First-principles data

According to DFT (PBEsol), HgZnSSe in #160 has an elastic stiffness c44 of 18.74 GPa, an isotropic Poisson ratio (VRH) of 0.349, a longitudinal sound velocity vl (polycrystalline) of 3.628 km/s, a shear sound speed (polycrystalline) of 1.748 km/s and a Debye temperature from elastic constants of 203.4 K. According to MEAM (force field), intermetallic Pt7Ni in #10 (remark: without LO-TO splitting) has a highest optical phonon frequency at Γ of 206 cm-1. At the DFT (PBEsol) level, the niobium molybdenum oxide NbMoO4 in #31 shows an average volume per atom of 11 A^3/atom. When unstrained Sn3Sb2 (phase not stated) is measured, the band gap is 0 eV (a metal, no gap). According to DFT (PBEsol), the tin antimonide Sn3Sb2 in #224 (biaxially strained by +2% in the (001) plane) has a theoretical energy band gap of 0.0 eV. According to DFT (PBE), the titanium niobium vanadium nitride TiNbVN3 in #5 has a near-Fermi-level density of states (DOS, window half-width ≈ 0.4 eV) of 0.561 states/eV per atom, a degree of spin polarisation around EF of 10.89 % and a largest local spin magnetic moment μ_spin of 0.672 μB. According to DFT-LDA, the cobalt palladium silicide Co2PdSi6 in #71 has a formation energy of -0.5 eV atom⁻¹. At the DFT (PBEsol) level, the barium vanadium niobium oxide Ba2VNbO6 in #123 (uniaxial strain ∥ [001]: -0.75%) shows a lattice constant a of 4.025 angstrom, a c-axis lattice parameter of 7.967 angstrom, a density of 6.620 g/cm³, a mean nearest-neighbour (NN) spacing of 2.151 angstrom, a min. V–1NN distance of 2.002 angstrom and a longest V–X distance (X = first-shell neighbor) of 2.012 angstrom. According to PET-OMat-S (machine-learned potential), intermetallic ThCo2 in #191 has a lowest zone-centre optic mode frequency (negative when imaginary) of 87.19 cm-1. At the SCAN level, the hafnium tantalum silicide HfTaSi4 in #22 shows a theoretical energy band gap of 0.0 eV. In the lab, ZrSiO4 (I41/amd) shows a volume of 10.97 Å³/atom (diffraction). According to MACE-MPA-0 (machine-learned potential), zirconium silicate (ZrSiO4) in #186 has an average volume per atom of 24 A^3/atom. According to DFT (PBE), IrCu in P4/mmm has a formation energy of 0.3 eV atom⁻¹. At the DFT (PBE) level, Ge4SSe7 in #5 shows an average volume per atom of 29 A^3/atom. At the r²SCAN+rVV10 level, InCuF2Cl2 in #99 (at the lattice parameters of LuCuF2Cl2) shows a near-Fermi-level density of states (DOS, window half-width ≈ 0.2 eV) of 0.218 states/eV per atom. At the rigid-ion Morse (force field) level, SnSiO4 in #109 (uniaxial strain ∥ [001]: +1%) shows an average volume per atom of 10 A^3/atom. At the MACE-MPA-0 (machine-learned potential) level, the lithium nickel indium fluoride LiNi2InF8 in #97 (remark: without LO-TO splitting) shows a highest optical phonon frequency at Γ of 490 cm-1. According to DFT (PBE), the vanadium silicide VSi in #38 (uniaxial strain ∥ [001]: +1%) has a near-Fermi-level density of states (DOS, window half-width ≈ 0.2 eV) of 0.576 states/eV per atom and a mean Fermi velocity ⟨vF⟩ of 4.317 10⁵ m/s. According to DFT (PBE), intermetallic MnPtPdNi in #47 has a formation energy of -0.2 eV atom⁻¹. At the HSE06 hybrid DFT level, Ni4TiGeO8 in #216 (remark: not the ground state) shows a theoretical energy band gap of 3.7 eV. According to PET-OMat-S (machine-learned potential), the tungsten molybdenum oxide W3MoO12 in #75 (biaxially strained by -3% in the (100) plane) has an average volume per atom of 13 A^3/atom. According to DFT-LDA, Tl3Pb in P63/mmc has a near-Fermi-level density of states (DOS, window half-width ≈ 0.2 eV) of 0.487 states/eV per atom. At the PBE+D3(BJ) level, In2SSe2 in #164 (biaxially strained by -1% in the (0001) plane) shows an average volume per atom of 24 A^3/atom. According to DFT (PBEsol), Ga2AlPAs2 in I-4m2 (+1.5% uniaxial strain along [100], other dimensions held) has an energy relative to the unstrained structure of 1.995 meV per atom and a longitudinal stress in uniaxial tension (+) or compression (−) of 2.057 GPa. According to LDA+U, a two-dimensional structure of yttrium chloride (YCl3) has a valence band maximum below the vacuum level of 8.5 eV. At the DFT (PBE) level, gallium vanadate (GaVO4) in #113 (remark: doubtful) shows a harmonic average of the effective mass of holes over crystal directions of 3.245 m_e.